DFT results

r2SCAN-L predicts that TlRhFeHf (F-43m, #216) has a cell volume per atom of 16.3 Å³/atom.
rev-vdW-DF2 predicts that ScHSSe (Cmc2$_1$, #36) ((010)-plane biaxial strain: +3%) has a cell volume per atom of 22.1 Å³/atom.
DFT (PBEsol) predicts that Ir4MgZnAl2 (I4/mmm) has a DOS within ~0.2 eV of E$_F$ of 0.310 states/eV per atom.
PBEsol+SOC gives Bi$_2$YLa (P4/mmm, #123) a DOS within ~0.2 eV of E$_F$ of 0.181 states/eV per atom.
rVV10 gives C$_{16}$H$_{24}$Br$_4$CuN$_2$ (C2, #5) (remark: doubtful) a harmonic average of the effective mass of holes over crystal directions of 4.948 mₑ.
DFT (PBEsol) predicts that MgZnS2 (P-4m2) (-0.75% biaxial strain in the (001) plane) has an out-of-plane strain ε$_⊥$ for the (001) orientation of 0.949 %.
hybrid DFT (HSE06) predicts that Ga$_2$B$_2$N$_3$P (R3m, #160) has a calculated electronic band gap of 1.78 eV.
DFT (r2SCAN) gives Sc$_2$Se$_2$Te (Immm, #71) ((001) plane strained biaxially by +1%, remaining dimensions unchanged) a harmonic average of the effective mass of holes over crystal directions of 0.266 mₑ, an energy difference ΔE with respect to the unstrained lattice of 2.323 meV per atom and an avg. in-plane stress (+ = tension) of 1.349 GPa.
DFT (r2SCAN) gives CrN (I4/mmm, #139) ((110)-plane biaxial strain: +2%) a DOS within ~0.4 eV of E$_F$ of 0.132 states/eV per atom, a maximum local spin moment of 2.698 Bohr magnetons, an energy difference ΔE with respect to the unstrained lattice of 14.78 meV per atom and an avg. in-plane stress (+ = tension) of 12.56 GPa. Measurements on unstrained CrN (orthorhombic antiferromagnetic, Pnma) find an ordered moment of 2.36 μB (for Cr, neutron diffraction).
TM predicts that Tl3BiTe4 (I4/mmm) (remark: doubtful: it includes the strain energy of another functional's geometry) has a ΔE$_f$ of -0.18 eV/atom.
DFT (r2SCAN) predicts that CaMnWO6 (P312) has a cell volume per atom of 12.3 Å³/atom.
DFT (PBEsol) predicts that CdSnPbSe$_3$ (Imm2, #44) has a cell volume per atom of 25.8 Å³/atom.
DFT (r2SCAN) gives Pb$_6$Pt$_2$SrBa (Amm2, #38) (constrained to the BaSrPt$_2$Sn$_6$ lattice) a calculated electronic band gap of 0.00 eV.
DFT (PBEsol) predicts that Co$_2$VSi (Fm-3m, #225) has a bulk modulus K of 239 GPa.
r2SCAN+D3(BJ) gives C12F8N4S2 (C2/m) a shortest F nearest-neighbour distance of 1.302 Å and a longest F bond length in the first coordination shell of 1.322 Å.
MACE-MPA-0 (machine-learned potential) gives vacancy-ordered double perovskite PtCs$_2$Br$_6$ a G$_H$ of 5.51 GPa, a VRH Young's modulus of 13.85 GPa, a C$_{11}$ of 16.44 GPa, a C$_{12}$ of 6.03 GPa, a C$_{44}$ of 5.72 GPa and a Hill-averaged Poisson ratio of 0.257.